formula, space group, system, theory, result, measured
RuCo₃Ag, No. 160, P = 4 GPa, r2SCAN, density of states within about 0.2 eV of the Fermi level 0.788 states/eV per atom; spin polarisation near the Fermi level -33.43 %; largest spin moment on one atom 2.006 μB, -
SnAsS₃, No. 12, -, r²SCAN+rVV10, electron effective mass 0.26 m_e, -
Ba3Al2Se6, I4/mmm, -, HSE06, calculated band gap 0.0 eV, -
IrCo₃Ni, No. 44, under biaxial strain of +1% in the (010) plane, PBEsol, lattice constant a 2.579 Å; lattice constant b 3.465 Å; lattice constant c 12.60 Å; density 12.62 g/cm³; mean distance to the nearest neighbour 2.438 Å; shortest distance from Ni to its first shell of neighbours 2.394 Å, -
Ba₂BiVN₄, No. 99, P = 4 GPa, PBEsol, density of states within about 0.2 eV of the Fermi level 0.175 states/eV per atom, -
In₃AuAl₃Ge₂, No. 189, under biaxial strain of +1.2% in the (101̄0) plane, MS1, density of states within about 0.2 eV of the Fermi level 0.368 states/eV per atom, -
NiAg₈, No. 139, -, r2SCAN, density of states within about 0.2 eV of the Fermi level 0.312 states/eV per atom, -
InYPo₂, No. 166, -, PBEsol, elastic constant C33 58.05 GPa; elastic constant C44 32.12 GPa; Poisson's ratio (Hill average) 0.245; longitudinal speed of sound in a polycrystal 2.819 km/s; transverse speed of sound in a polycrystal 1.637 km/s; elastic Debye temperature 166.8 K, -
Cd₃BeS₂Te₂, No. 6, under biaxial strain of -1.5% in the (001) plane, HSE06, electron effective mass 0.18 m_e, -
Fe₃N₂, No. 167, -, PBEsol, bulk modulus 328 GPa, -
BaCrS₂, No. 129, under biaxial strain of +3% in the (001) plane, PBEsol, "energy relative to the unstrained cell 18.65 meV/atom; mean in-plane stress, positive in tension 4.139 GPa", -
ordered GaTe₀.₅Se₀.₅, No. 187, -, PBE0, calculated smallest direct gap 1.651 eV, "GaTe0.5Se0.5 (alloy, monoclinic, C2/m): band gap = 1.8 eV (nanostructure, photoluminescence)"
Ti6C3N, C2, -, r2SCAN, volume 12 Å³/atom, -
SnPtSSe₃, No. 156, -, rev-vdW-DF2, calculated band gap 0.0 eV, -
Cr6GaP, Pm-3, -, PBEsol, Poisson's ratio (Hill average) 0.257; longitudinal speed of sound in a polycrystal 7.751 km/s; transverse speed of sound in a polycrystal 4.431 km/s; elastic Debye temperature 655.6 K, -
Co₄LiGaGe₂, No. 123, -, vdW-DF3-opt2, volume 11 Å³/atom, -